Simulation summary

compound & symmetry & case & theory & remark & result & lab value \\
\hline
CsKPdBr4 & Pmmm & +6.75% shear strain between [100] and [010] & PET-OMat-S (machine-learned potential) & - & E_strained − E_unstrained 2.016 meV atom⁻¹; shear stress τ 0.235 GPa & - \\
Hf2ZrMoN4 & P3m1 & +2% biaxial strain in the (0001) plane, other dimensions held & GGA-PBEsol & - & density of states within about 0.2 eV of the Fermi energy 0.400 states/eV per atom; E_strained − E_unstrained 14.70 meV atom⁻¹; average in-plane stress (tensile positive) 9.996 GPa & - \\
NiSi2 (nickel disilicide) & Fm-3m & - & optB86b-vdW & - & volume per atom 13.3 Å³/atom & volume 13.17 Å³/atom (diffraction) \\
V3Re & P4/mmm & lattice fixed to that of Mo3Re & rSCAN & - & density of states within about 0.2 eV of the Fermi energy 1.304 states/eV per atom; ⟨vF⟩ 3.294 10⁵ m/s & - \\
ZrTiSe2S2 & P3m1 & - & PBE+D3(BJ) & - & volume per atom 21.1 Å³/atom & - \\
InGaSb2 & P3m1 & +2% biaxial strain in the (0001) plane & r2SCAN meta-GGA & - & volume per atom 32.8 Å³/atom & - \\
SnPbGeSi3N8 & Pm & biaxial ε∥ = +1%, (001) plane & GGA-PBE & - & a-axis lattice constant 8.064 Å; cell length b 3.160 Å; c 8.097 Å; calculated density 5.397 g/cm3; mean nearest-neighbor separation 1.815 Å; shortest Pb–neighbor distance in the first coordination shell 2.080 Å & - \\
AgPO3 (silver metaphosphate) & R3m & - & WC & - & volume per atom 13.5 Å³/atom & AgPO3 (P21/c): volume 13.24 Å³/atom (293 K, diffraction) \\
Ti2RuAl3 & I-4m2 & biaxial ε∥ = +2.4%, (001) plane & r2SCAN meta-GGA & - & calculated band gap Eg 0.00 eV & - \\
InSc2AlN4 & P2/m & - & GGA-PBEsol & doubtful & directionally averaged hole effective mass (harmonic mean) 0.446 m0 & - \\
GeSc4Te7 & P-3m1 & - & rVV10 & - & C13 17.16 GPa; C33 49.45 GPa; C44 13.94 GPa; Hill-averaged Poisson ratio 0.258 & - \\
IrPtGeSi & Pm & biaxial ε∥ = +3%, (001) plane & DFT-LDA & - & calculated band gap Eg 0.00 eV & - \\
HfGeZrTiO8 & I-4 & biaxial ε∥ = +1.6%, (001) plane & GLLB-SC & - & calculated smallest direct gap 5.555 eV & - \\
HfCr & P-6m2 & - & LAK & doubtful: it includes the strain energy of another functional's geometry & formation energy 0.55 eV per atom & - \\
WTiSe2Te2 & P-6m2 & - & r2SCAN+D3(BJ) & - & calculated density 7.564 g/cm3; mean nearest-neighbor separation 2.650 Å; a-axis lattice constant 3.465 Å; c 13.61 Å; average Ti-site bond length (6 nearest neighbors) 2.732 Å & - \\
Zr3TaAl2C2 & P3m1 & +1.5% uniaxial strain along [0001] & CHGNet 0.3.0 (machine-learned potential) & - & E_strained − E_unstrained 1.149 meV atom⁻¹; uniaxial tensile stress (negative in compression) 1.399 GPa & - \\
TiSnSe2Te2 & - & two-dimensional crystal & MACE-MPA-0 (machine-learned potential) & - & formation energy -0.56 eV per atom & - \\
TaNbP2 & Imm2 & biaxial ε∥ = -1%, (001) plane & GGA-PBE & - & volume per atom 15.8 Å³/atom & - \\
SnGe3SSe3 & Pm & - & DFT-LDA & - & electron band mass 0.32 m0 & - \\
AgAuNi4Sn4 & Pm & uniaxial strain ∥ [010]: +2.4%, transverse dimensions constant & SevenNet-l3i5 (machine-learned potential) & - & E_strained − E_unstrained 3.929 meV atom⁻¹; uniaxial tensile stress (negative in compression) 2.939 GPa & - \\
V4NbN5 & R-3m & - & MACE-MPA-0 (machine-learned potential) & without LO-TO splitting & highest-frequency Γ mode without LO–TO splitting 460 cm-1 & - \\
Cu & Fm-3m & - & GGA-PBE & - & C44 76.72 GPa & C44 75 GPa (from elastic measurements) \\
VNbCN & P-6m2 & - & GGA-PBE & - & density of states within about 0.2 eV of the Fermi energy 0.529 states/eV per atom; ⟨vF⟩ 4.551 10⁵ m/s & - \\
InBN2 & R3m & - & GGA-PBEsol & doubtful & static εr 31.7 & - \\
Cu4InAu3Sn4 & P4mm & - & GGA-PBE & - & density of states within about 0.4 eV of the Fermi energy 0.331 states/eV per atom & - \\
CSi3 & P3m1 & - & GGA-PBEsol & - & density of states within about 0.2 eV of the Fermi energy 0.250 states/eV per atom; ⟨vF⟩ 5.722 10⁵ m/s & - \\
L12-ordered CoPd3 & - & - & GGA-PBEsol & - & DOS spin polarization near EF -64.99 %; highest spin magnetic moment among all atomic sites 2.036 μ_B & CoPd3 (alloy, Fm-3m): ordered moment 2 μB (for Co, neutron diffuse scattering) \\
InScN2 & P3m1 & at a pressure of 6 GPa & GGA-PBE & - & volume per atom 14.6 Å³/atom & - \\
W & Im-3m & - & LAK & - & bulk modulus B 304 GPa & bulk modulus 311.5 GPa (273 K, adiabatic, from single-crystal elastic constants) \\
SiC (silicon carbide) & P-6m2 & - & rev-vdW-DF2 & doubtful: it includes the strain energy of another functional's geometry & relative total energy (R3m phase taken as zero) 1319 meV atom⁻¹ & - \\
Si3Sn & Cm & lattice fixed to that of Ga3Sn & GGA-PBEsol & - & mean nearest-neighbor separation 2.530 Å; average Si-site bond length (7 nearest neighbors) 2.854 Å & - \\
ZnLu2S4 & - & sheet & HSE06 hybrid DFT & - & calculated band gap Eg 0.60 eV & - \\